Simulation summary

- BiSnSbSe4 (space group #119): PET-OMAD-S (machine-learned potential) formation energy -0.27 eV/atom
- Cd4SSeTe2 (space group #156), +1.5% equibiaxial strain in (0001), other strain components zero: r2SCAN meta-GGA strain energy 3.760 meV per atom, average in-plane stress (σxx + σyy)/2 (tensile > 0) 1.473 GPa
- Na5Cl3Br2 (space group #71): PET-OMat-S (machine-learned potential) polycrystalline shear modulus in the Voigt-Reuss-Hill approximation 12.99 GPa, E_Hill 32.52 GPa
- TiHfN2 (space group #187): DFT (PBE) average volume per atom 10.7 Å³ per atom
- Ti2CoO4 (space group #227): DFT (PBEsol) total magnetic moment per atom 0.20 μB per atom
- TiZrBa2O6 (space group #25), (010) biaxial strain, ε = +1%: DFT (PBE) strain energy 1.904 meV per atom, average in-plane stress (σxx + σyy)/2 (tensile > 0) 2.349 GPa
- Bi3V3N8 (space group Pm): SevenNet-0 (machine-learned potential) (remark: doubtful: it relaxed to a cell whose proportions differ from the given one's by over 8%; without LO-TO splitting) maximum zone-center phonon frequency (no LO-TO splitting) 779 cm-1
- cesium tetrabromozincate (space group #62): DFT (PBE) computed direct band gap 3.797 eV
- Ga3AlP4 (space group Cm), +1% biaxial strain in the (010) plane: SevenNet-0 (machine-learned potential) average volume per atom 21.1 Å³ per atom
- TiNi2Al (space group Fm-3m): DFT (PBEsol) average volume per atom 12.4 Å³ per atom
- YSc2Al3N6 (space group C2/m), -2% biaxial strain in the (001) plane: DFT (PBEsol) unit-cell parameter a 5.180 Å, length of lattice vector b 9.242 Å, c 5.301 Å, mass per unit volume 4.699 g/cc, average nearest-neighbor distance ⟨dNN⟩ 2.037 Å, shortest Y–neighbor distance in the first coordination shell 2.258 Å
- Au4PdIn2Sn (space group Pmm2): DFT (PBEsol) formation energy -0.16 eV/atom
- zinc blende indium(III) nitride: DFT-LDA formation energy -0.20 eV/atom [expt.: InN (wurtzite, P63mc): formation enthalpy = -17.6 kJ/mol (298 K)]
- Mg3InGaO6 (space group R3m), -3% uniaxial strain along [0001]: DFT (PBEsol) strain averaged over the two transverse directions 0.917 %
- theta-Al2O3 (space group C2/m), +1% biaxial strain in the (001) plane: rigid-ion Morse (force field) strain energy 1.961 meV per atom, average in-plane stress (σxx + σyy)/2 (tensile > 0) 3.509 GPa
- BiAgOTe (space group #129): DFT (PBEsol) average volume per atom 20.6 Å³ per atom
- TiZrSn2O6 (space group #99): SevenNet-0 (machine-learned potential) (remark: without LO-TO splitting) maximum zone-center phonon frequency (no LO-TO splitting) 785 cm-1
- SnGe (space group #156), (0001) biaxial strain, ε = +1%: r2SCAN meta-GGA unit-cell parameter a 4.360 Å, c 14.27 Å, mass per unit volume 5.410 g/cc, average nearest-neighbor distance ⟨dNN⟩ 2.613 Å, shortest Ge–neighbor distance in the first coordination shell 2.494 Å, longest Ge bond length in the first coordination shell 2.667 Å
- SrC2N2S2 (space group #15), (001) biaxial strain, ε = -3%: DFT (PBEsol) average volume per atom 17.8 Å³ per atom [expt.: unstrained SrC2N2S2 (C2/c): volume = 19.12 Å³/atom (diffraction)]
- rutile tungsten dioxide (space group #136), (001) biaxial strain, ε = +2.4%: PET-OMAD-S (machine-learned potential) strain energy 23.68 meV per atom, average in-plane stress (σxx + σyy)/2 (tensile > 0) 14.32 GPa
- strontium manganite (space group #20), (001) biaxial strain, ε = -1.5%: SevenNet-l3i5+D3(BJ) (machine-learned potential) (remark: not the ground state) strain energy 4.237 meV per atom, average in-plane stress (σxx + σyy)/2 (tensile > 0) -3.865 GPa
- zinc blende ZnTe: DFT (PBEsol) unit-cell parameter a 6.064 Å, mass per unit volume 5.747 g/cc, average nearest-neighbor distance ⟨dNN⟩ 2.626 Å, shortest Te–neighbor distance in the first coordination shell 2.626 Å, longest Te bond length in the first coordination shell 2.626 Å [expt.: a = 6.101 Å (powder, X-ray diffraction), density = 5.51 g/cm³ (cubic, 298 K)]
- SnAl2MgO6 (space group #164), (0001) biaxial strain, ε = -3%: MACE-MPA-0+D3(BJ) (machine-learned potential) average volume per atom 10.8 Å³ per atom
- Ni3NdC (space group #221), pressure: 3 GPa: DFT (PBEsol) total magnetic moment per atom 0.48 μB per atom
- calcium orthostannate (space group #55), ε = -1.5% along [001], all other strain components zero: rigid-ion Morse (force field) (remark: without LO-TO splitting) maximum zone-center phonon frequency (no LO-TO splitting) 734 cm-1
- Au6CSi2 (space group #189): PET-OMat-S (machine-learned potential) average volume per atom 17.4 Å³ per atom
- MoNi6Si6 (space group #191): PET-OMat-S (machine-learned potential) (remark: without LO-TO splitting) maximum zone-center phonon frequency (no LO-TO splitting) 469 cm-1
- VTaN2 (space group #174), -1.5% [1-100] uniaxial strain: DFT (PBE) average volume per atom 10.5 Å³ per atom
- Pb2CGe (space group #160), +3.6% [0001]/[1-100] shear strain: DFT (PBEsol) DOS(EF) 0.254 states/eV per atom, strain energy 2.204 meV per atom, σ_shear 0.754 GPa
- Ga3AsP2O12 (space group #5), (100) biaxial strain, ε = +0.8%: DFT (PBEsol) average volume per atom 13.4 Å³ per atom
- InNi4Mn (space group #186): DFT (PBE) maximum local spin moment 3.670 Bohr magnetons
- cubic BaZrO3 (space group Pm-3m), started as Pm-3m: DFT-LDA average volume per atom 14.3 Å³ per atom [expt.: volume = 14.73 Å³/atom (diffraction)]